First-principles data

Experimentally, unstrained NbN (P-6m2) has a = 2.94, c = 2.79 Å (diffraction). We ran DFT (PBE) on WC-type NbN (space group P-6m2) (under +1.5% of biaxial strain in the (0001) plane) and found that its a-axis lattice constant is 2.999 Å and its c is 2.869 Å.
We ran DFT (PBE) on a molybdenum substitutional on niobium (MoNb) in TaNbO5 (space group P1) (1 in 4) and found that its a-axis lattice constant is 3.869 Å, its b-axis length is 3.953 Å, its c is 6.770 Å, its mean dopant–neighbour distance over the 6 closest atoms is 1.988 Å and its atomic volume change ΔΩ/Ω_0 is -0.289 %.
When a vanadium substitutional on titanium in antiferrodistortive SrTiO3 (1 in 8) is calculated with DFT (PBEsol), the a-axis lattice constant is 5.485 Å, the c is 7.795 Å, the mean dopant–neighbour distance over the 6 closest atoms is 1.908 Å and the atomic volume change ΔΩ/Ω_0 is -0.658 %.
When Co2NiSi6 (space group P-3m1) is calculated with DFT (PBE), the a-axis lattice constant is 3.791 Å, the c is 9.349 Å, the ρ_calc is 4.925 g/cm3, the mean nearest-neighbour (NN) spacing is 2.304 Å and the shortest nearest-neighbor distance is 2.285 Å.
In experiments on BaTiS3 (P63/mmc), a = 6.756, c = 5.798 Å (diffraction). When hexagonal BaTiS3 (space group P63/mmc) is calculated with DFT (r2SCAN), the a-axis lattice constant is 6.778 Å, the c is 5.843 Å, the ρ_calc is 4.020 g/cm3, the mean nearest-neighbour (NN) spacing is 2.619 Å and the average distance from Ti to its 6 nearest neighbors is 2.426 Å.
When a zinc substitutional on silver (ZnAg) in Ti2Ag (space group I4/mmm) (1 in 9) is calculated with DFT (PBEsol), the a-axis lattice constant is 2.875 Å, the c is 11.94 Å, the mean dopant–neighbour distance over the 12 closest atoms is 2.867 Å and the atomic volume change ΔΩ/Ω_0 is -0.568 %.
When an indium substitutional on cadmium (InCd) in CdTe (1 in 16) is calculated with DFT (r2SCAN), the a-axis lattice constant is 6.585 Å, the mean dopant–neighbour distance over the 4 closest atoms is 2.956 Å and the atomic volume change ΔΩ/Ω_0 is 1.258 %.
Experimentally, AgSc (Pm-3m) has a = 3.412 Å (CsCl type, 298 K). We ran DFT (PBEsol) on B2 AgSc (space group Pm-3m) and found that its a-axis lattice constant is 3.385 Å, its ρ_calc is 6.544 g/cm3, its mean nearest-neighbour (NN) spacing is 2.931 Å and its shortest nearest-neighbor distance is 2.931 Å.